First-principles data

Formula, Space group, System, experiment, Functional, Remark, Result
MgBiSbF₁₂, P1, -, -, r2SCAN+D3(BJ), -, theoretical density 4.872 g/cm³; mean NN distance 1.936 Å; length of lattice vector a 5.002 Å; b 5.406 Å; c lattice constant 8.648 Å; average distance from Bi to its 6 nearest neighbors 2.012 Å
MgGd₃O, R3̄m, -, -, MACE-MPA-0 (machine-learned potential), -, mean atomic volume 23.5 Å3/atom
Na₄BaSb₂, R3̄m, keeping the Na₄BaAs₂ lattice, -, B3PW91, -, calculated minimum direct energy gap 2.122 eV
LiSeAsS, Pm, -, -, DFT-PBEsol, -, formation energy per atom -0.62 eV/atom
BaSr2CdTe4, P2/m, -, -, MN15, -, calculated minimum direct energy gap 2.405 eV
LaIr₂SiAs, I4mm, -, -, DFT (r2SCAN), -, mean atomic volume 18.0 Å3/atom
Rh₂Ni₂MgIn₃, Fmmm, -, -, hybrid DFT (HSE06), -, formation energy per atom -0.46 eV/atom
Ti7TaC4, R3m, -, -, DFT-PBEsol, -, softest optical mode frequency at q = 0 (negative if unstable) 161.4 cm-1
Na2KPdCl5F, Cm, -, -, hybrid DFT (HSE06), -, N(E) within ~0.2 eV of EF 0.163 states/eV per atom
Hf2PtNiGe2, P-4m2, -, -, PET-OMat-S (machine-learned potential), without LO-TO splitting, maximum zone-center phonon frequency (no LO-TO splitting) 225 cm-1
SrRhSi, P4/nmm, -, -, PET-OMat-S (machine-learned potential), -, elastic stiffness coefficient c44 30.79 GPa; polycrystalline Poisson's ratio ν (Hill average) 0.216; isotropic aggregate VP 4.596 km/s; isotropic aggregate VS 2.766 km/s; θD from elastic constants 313.5 K
Hf₂PdN, R3m, -, -, DFT-PBEsol, -, softest optical mode frequency at q = 0 (negative if unstable) 82.14 cm-1; basal-plane ρe-ph at 300 K 33.37 micro-ohm cm; phonon-limited electrical resistivity ρc at 300 K 181.5 micro-ohm cm; λ 0.436; electronic mean free path at T = 300 K 3.832 nm
beta-SrAl₂O₄, P6₃22, keeping the BaAl₂O₄ lattice, unstrained SrAl2O4 (P21): optical gap = 6.5 eV (onset of fundamental absorption in VUV spectra), MVS, -, calculated minimum direct energy gap 4.493 eV
RbKAu2Se2, P-3m1, -, -, DFT (r2SCAN), -, formation energy per atom -0.78 eV/atom
SrNi2Si2, I4/mmm, -, -, DFT (r2SCAN), -, length of lattice vector a 4.049 Å; c lattice constant 10.21 Å; theoretical density 5.180 g/cm³; mean NN distance 2.478 Å; shortest Si–X distance (X in the first shell) 2.292 Å; maximum distance from Si to its first-shell neighbors 2.292 Å
Ti₄C₂GeZn, P6̄m2, -, -, DFT (r2SCAN), -, mean atomic volume 13.5 Å3/atom